Calculated properties

At the PET-MAD-S 1.6+D3(BJ) (machine-learned potential) level, ordered Ba₀.₅Ca₀.₅Te (P6₃/mmc) shows a mean κ_lat (T = 300 K) of 3.294 W/(m K), a κ_lat ⊥ c at 300 K of 2.969 W/(m K), a lattice thermal conductivity parallel to c (300 K) of 3.944 W/(m K) and a Tr(κL)/3 at 300 K with zero isotopic mass variance of 3.358 W/(m K).
At the WC level, Zn₅CdS₄Te₂ (P3m1) shows a computed minimum direct band gap of 0.214 eV.
At the DFT (LDA) level, Sc₃Cd₃As₃SeS₂ (Cm) shows a computed energy gap of 1.29 eV.
At the PET-OMat-S (machine-learned potential) level, NiV₃Ta₂ (R3̄m) shows a C44 of 74.85 GPa, an isotropic Poisson ratio (VRH) of 0.333, a longitudinal sound velocity vl (polycrystalline) of 5.071 km s⁻¹, a polycrystalline shear wave velocity of 2.537 km s⁻¹ and a Debye temperature derived from elastic moduli of 346.7 K.
At the SCAN level, AuSr₂As (R3m) shows a computed minimum direct band gap of 0.551 eV.
At the DFT-PBEsol level, HfTiMo2N4 (P2/m) (remark: without LO-TO splitting) shows a highest Γ-point phonon frequency of 641 cm⁻¹.
At the r²SCAN+rVV10 level, PdGeS4 (P2/m) (remark: doubtful) shows a directional harmonic mean hole mass ⟨1/mh*⟩⁻¹ of 0.721 m₀.
At the DFT-PBEsol level, L12 Pt3Sn (Pm-3m) (-1% biaxial strain in the (001) plane) shows a cell volume per atom of 16.0 Å³ per atom. Measurements on unstrained Pt3Sn (Pm-3m) find a volume of 16.00 Å³/atom (diffraction).
At the mBEEF level, PdKO₆Br (P312) shows a cell volume per atom of 14.6 Å³ per atom.
According to DFT-PBEsol, BeCd₄Te₅ (Imm2) has a directional harmonic mean hole mass ⟨1/mh*⟩⁻¹ of 0.201 m₀, a Voigt–Reuss–Hill shear modulus of 16.88 GPa, a polycrystalline Young's modulus (Hill) of 44.86 GPa, an isotropic Poisson ratio (VRH) of 0.329 and a longitudinal sound velocity vl (polycrystalline) of 3.375 km s⁻¹.
According to rev-vdW-DF2, VP (vanadium phosphide) (Cmcm) has a mean density of states in a window of roughly ±0.2 eV centred on EF of 0.711 states/eV per atom and a mean Fermi velocity ⟨vF⟩ of 2.784 10⁵ m/s.
According to MACE-MPA-0+D3(BJ) (machine-learned potential), SrCa2Se3 (P-3m1) has a cell volume per atom of 27.0 Å³ per atom.